First-principles data

1. MgCd2Se3 (Cmc21, no. 36): HSE06 wavenumber of the lowest-lying optical phonon at the Brillouin zone centre (negative if imaginary) 40.59 cm⁻¹
2. SrPdF6 (Fm-3m, no. 225): r2SCAN average volume per atom 19.9 Å3/atom
3. CuC2N2S2 (P-1, no. 2): optB86b-vdW+SOC (remark: not the ground state) theoretical bandgap 0.00 eV; vs experimental value: band gap = 1.3 eV (triclinic chain structure, powder, diffuse reflectance)
4. NbPdGa (Fmm2, no. 42): HISS theoretical bandgap 0.00 eV
5. RuCuTi2 (Fm-3m): SCAN average volume per atom 14.2 Å3/atom
6. SrPd2SiAs (I4mm, no. 107): PBEsol bulk elastic modulus 102 GPa
7. CuAg3Zn4 (P4/mmm, no. 123): HSE06 D(E) averaged from about 0.2 eV below to about 0.2 eV above E_F 0.216 states/eV per atom
8. CdHg3S4 (R3m), at 0.5 GPa: SCAN+rVV10 average volume per atom 25.2 Å3/atom
9. SrCO3 (R3m, no. 160): MS-PBEl average volume per atom 13.7 Å3/atom; vs experimental value: SrCO3 (Pnma): volume = 12.84 Å³/atom (diffraction)
10. AgCuHgGeSe4 (I-4), +1% biaxial strain in the (100) plane, other dimensions held: r2SCAN (remark: without LO-TO splitting) top zone-centre optical mode 253 cm⁻¹
11. LaZnAsN (R3m): MACE-MPA-0 (machine-learned potential) (remark: doubtful: it relaxed to a cell whose proportions differ from the given one's by over 8%) formation energy per atom -0.75 eV per atom
12. Be2SnGeBi2As2 (C2): HISS average volume per atom 24.5 Å3/atom
13. SiC (Imm2): GFN1-xTB (tight binding) average volume per atom 11.6 Å3/atom; vs experimental value: SiC (R3m): volume = 10.34 Å³/atom (diffraction)
14. Au2Ag8InSb (C2/m, no. 12): HSE06 ω_max(Γ) of the simulation cell 150.0 cm⁻¹
15. berndtite (SnS2) (P-3m1, no. 164), (10-10) in-plane biaxial strain of +1.6%: BEEF-vdW theoretical bandgap 1.51 eV; vs experimental value: unstrained SnS2 (berndtite, P-3m1): band gap = 2.1 eV
16. TiGeO4 (P21/c, no. 14): HSE06 (remark: doubtful: it includes the strain energy of another functional's geometry) energy per atom referenced to the I-4m2 structure 2.90 meV/atom